Computed values

Calculations on BiAl2SbO6 in P-1 with r2SCAN+rVV10 yield an atomic volume of 14.0 Å³/atom.
With PBE, we obtain for KAuSe2 in P4/mbm an atomic volume of 29.3 Å³/atom. Experiment gives it a volume of 27.16 Å³/atom (diffraction).
Calculations on Ra2LaOsO6 in Fm-3m with PBE0 yield an atomic volume of 16.1 Å³/atom.
Calculations on TaSiCl8 in C2/m with r2SCAN+rVV10 yield an atomic volume of 27.0 Å³/atom.